formula; space group; system; expt.; method; result
zinc-blende aluminium arsenide; -; +1.5% biaxial strain parallel to (110); unstrained AlAs (F-43m): volume 22.67 Å³/atom (diffraction); PBE; cell volume per atom 24.1 Å³/atom
lithium hydride (LiH); Fm-3m, no. 225; at 20 GPa; LiH (Fm-3m) at ambient pressure: bulk modulus 32.35 GPa (from measured elastic constants); LDA; bulk modulus K 101 GPa
carborundum (SiC); P3m1, no. 156; -0.75% biaxial strain parallel to (0001); "unstrained SiC (4-layer polytype, P63mc): electron mobility 900 cm²/(V s) (300 K, handbook's upper value for pure samples); unstrained SiC (6H, P63mc): hole mobility 40 cm²/(V s) (300 K, drift mobility)"; PBEsol on HSE06 bands+SOC; "electron mobility averaged over all directions at room temperature 757.0 cm² V⁻¹ s⁻¹; mean mobility of electrons parallel to the strained plane at room temperature 611.8 cm² V⁻¹ s⁻¹; cross-plane electron mobility (normal to the strained plane, 300 K) 1047 cm² V⁻¹ s⁻¹; hole mobility μh at room temperature (averaged over directions) 116.6 cm² V⁻¹ s⁻¹; average hole mobility in the strained plane at room temperature 173.9 cm² V⁻¹ s⁻¹; hole mobility μh normal to the plane of strain at room temperature 2.082 cm² V⁻¹ s⁻¹"
AlBNAs; R3m; +1.6% biaxial strain in the (10-10) plane; -; r²SCAN; cell volume per atom 12.7 Å³/atom